{"formula": "molybdenum(IV) telluride (MoTe2)", "sg": "Pmn21, #31", "experiment": "MoTe2 (2H (alpha), P63/mmc): band gap 0.96 eV (77 K, scanning tunneling spectroscopy)", "xc": "HSE06", "calculated bandgap [eV]": 0.00}
{"formula": "copper antimony ditelluride (CuSbTe2)", "sg": "R3m, #160", "xc": "r²SCAN", "formation energy [eV per atom]": -0.06}
{"formula": "Li4IrGa2", "sg": "R-3m, #166", "xc": "r2SCAN, quasi-harmonic to first order", "r²SCAN orientation-averaged coefficient of linear thermal expansion at 300 K [×10⁻⁶ K⁻¹]": 24.5, "Grüneisen γ (300 K, r²SCAN)": 1.05, "(∂P/∂T)_V at 300 K (r2SCAN) [MPa/K]": 2.60}
{"formula": "LuOsSi3", "sg": "I4mm, #107", "xc": "r²SCAN", "incompressibility [GPa]": 138}
{"formula": "Hf3N4H", "sg": "P4mm, #99", "xc": "r²SCAN", "polarization-dependent reflectance difference (633 nm) [points]": 1, "average interband ε2 from 800 to 2500 nm": 0.9, "volume-normalized absorption cross-section of a small spherical particle in water, averaged over λ = 700–1350 nm [μm² per μm³]": 32.0, "volume-normalized absorption cross-section of a small spherical particle in water, averaged over λ = 400–700 nm [μm² per μm³]": 8.3}
{"formula": "wurtzite aluminium arsenide", "case": "temperature: 300, bands: hse06, carriers: holes, doping: 19", "xc": "phonons at Γ and the response to a field (r2SCAN)", "DC dielectric constant specified in the AMSET settings": 10.2, "effective energy of the polar optical phonons [meV]": 49}
{"formula": "Bi6TeO12", "sg": "P-1, #2", "xc": "AMSET without the carriers' screening of phonons (r2SCAN's bands fitted to HSE06's, with spin-orbit coupling)", "AMSET electron drift mobility at T = 900 K [cm²/Vs]": 2, "n-type PF_max at 900 K calculated with AMSET [μW/(cm K²)]": 2.4, "AMSET thermopower at n = 10¹⁹ cm⁻³ and T = 900 K [μV/K]": -460, "zT_max (n-type, 900 K, assumed κ_lat)": 0.20, "electron mobility μe at 900 K along the second-highest-mobility axis (AMSET) [cm²/Vs]": 1, "polar optical phonon scattering rate of electrons in the pure crystal at 900 K [per ps]": 796.8}
{"formula": "BiGa2Ge4SbTe12", "sg": "P1, #1", "xc": "r2SCAN+rVV10", "D_calc [g/cm3]": 6.10, "formation energy with respect to competing phases [meV atom⁻¹]": 30, "cohesive energy (E_coh) [eV per atom]": 3.04}
{"formula": "YSnSe3", "sg": "Imm2, #44", "xc": "r²SCAN", "formation energy [eV per atom]": -1.19}
{"formula": "Cu2ZnSnSe2S2", "sg": "Fmm2", "xc": "r²SCAN", "formation energy [eV per atom]": -0.52}
{"formula": "Hf2Ni2GaSb", "sg": "I-42d", "xc": "r²SCAN", "D_calc [g/cm3]": 10.43, "formation energy with respect to competing phases [meV atom⁻¹]": -65, "cohesive energy (E_coh) [eV per atom]": 5.29}
{"formula": "TlPbBi2NiNb3O13", "sg": "P1", "xc": "r²SCAN", "magnetization M [Bohr magnetons per atom]": 0.00}
{"formula": "BaRe2Si2", "sg": "Fddd, #70", "xc": "r²SCAN", "D_calc [g/cm3]": 8.77, "formation energy with respect to competing phases [meV atom⁻¹]": 259, "cohesive energy (E_coh) [eV per atom]": 5.40, "D(EF) [per eV per atom]": 0.56}
{"formula": "CaGdTiTaO7", "sg": "Imma, #74", "case": "(011) face", "xc": "r²SCAN", "specific surface energy [J m-2]": 1.33}
{"formula": "TiSi39C40", "sg": "Pm", "case": "(010) surface", "xc": "r²SCAN", "specific surface energy [J m-2]": 2.87}
{"formula": "orthorhombic zinc germanium dinitride", "xc": "r²SCAN", "formation energy [eV per atom]": -0.34}
{"formula": "In4Te2S", "sg": "Pnnm, #58", "case": "temperature: 600, bands: hse06, doping: 19", "xc": "r2SCAN's bands fitted to HSE06's (with spin-orbit coupling)", "band gap (+) or band overlap (−) of the band structure used, in HSE06 with SOC [eV]": 0.43}
{"formula": "Al9O12(NO2)F2", "sg": "P-1, #2", "xc": "BSE on r2SCAN", "X-ray linear dichroism (XLD) at the nitrogen K edge [Mb]": 22.63, "E_CBM − E_peak for the first N K-edge XANES peak (BSE) [eV]": 7.6}
{"formula": "Hf2NbHgB4", "sg": "R-3m, #166", "xc": "r²SCAN", "formation energy [eV per atom]": -0.76}
{"formula": "yttrium(III) phosphate (YPO4)", "sg": "P21/c, #14", "xc": "r²SCAN", "formation energy [eV per atom]": -3.27}
{"formula": "Sr2LaAlGe2O9", "sg": "P3m1", "xc": "r²SCAN", "shear modulus G [GPa]": 133, "elastic modulus [GPa]": 325}
{"formula": "Sn3As4", "sg": "P-43m, #215", "case": "(100) face", "xc": "r²SCAN", "specific surface energy [J m-2]": 0.44}
{"formula": "BaSr3CdZn3Sn19", "sg": "R3m", "xc": "r2SCAN+rVV10", "shear modulus G [GPa]": 17, "elastic modulus [GPa]": 45}
{"formula": "ScPd5As", "sg": "P4/mmm", "xc": "r²SCAN", "r2SCAN resistivity of a square wire of width 8 nm at 300 K [uOhm cm]": 48.0}